First-principles data

GGA-PBE run on half-Heusler TiPtSn (space group F-43m), -3% biaxial strain in the (001) plane finished: volume = 19.6 Å³ per atom; vs experiment: unstrained TiPtSn (F-43m): volume = 19.48 Å³/atom (diffraction)
GGA-PBE run on orthorhombic BiIn3PAs3 (space group #38) finished: volume = 31.0 Å³ per atom
PET-OMat-S (machine-learned potential) run on rhombohedral Co3NiGeSi3 (space group #146), (0001)-plane biaxial strain: +2% finished: volume = 11.6 Å³ per atom
rigid-ion Morse (force field) run on monoclinic Ti2SnO6 (space group #5), (001)-plane biaxial strain: -1% finished: volume = 20.4 Å³ per atom
MACE-MPA-0 (machine-learned potential) run on trigonal Si2GeSn (space group #156), [0001] axis strained uniaxially by +1.5% finished: volume = 24.8 Å³ per atom
MACE-MPA-0 (machine-learned potential) run on monoclinic NaLiMn2S4 (space group #6) finished: volume = 21.9 Å³ per atom
GGA-PBE run on wurtzite ZnO (space group #186) finished: volume = 12.3 Å³ per atom; vs experiment: volume = 11.80 Å³/atom (diffraction)
MACE-MPA-0 (machine-learned potential) run on C15 ZrCr2 finished: volume = 15.4 Å³ per atom; vs experiment: volume = 15.65 Å³/atom (diffraction)
PBE+D3(BJ) run on trigonal AuScO2 (space group #156) finished: volume = 15.3 Å³ per atom
GGA-PBE run on trigonal RhCo2Ag (space group #156) finished: volume = 13.6 Å³ per atom
GFN1-xTB (tight binding) run on tsumoite (BiTe), (0001)-plane biaxial strain: -0.8% finished: volume = 30.8 Å³ per atom; vs experiment: unstrained BiTe (P-3m1): volume = 33.89 Å³/atom (diffraction)
WC run on hexagonal GaNbC2 (space group #186), (11-20)-plane biaxial strain: +3% finished: volume = 13.8 Å³ per atom
GGA-PBE run on monoclinic Ta7NbC8 (space group #12), (001)-plane biaxial strain: -1% finished: volume = 11.1 Å³ per atom
BLYP run on cubic PbTiO3 (space group Pm-3m), started as Pmmm finished: volume = 12.9 Å³ per atom; vs experiment: PbTiO3 (P4mm): volume = 12.67 Å³/atom (158 K, diffraction)
PBE+D3(BJ) run on rhombohedral In2S3 (space group #166) finished: volume = 22.1 Å³ per atom; vs experiment: In2S3 (R-3c): volume = 21.83 Å³/atom (diffraction)
PET-OMat-S (machine-learned potential) run on TaMn3Zn4 (space group Cmmm) finished: volume = 14.2 Å³ per atom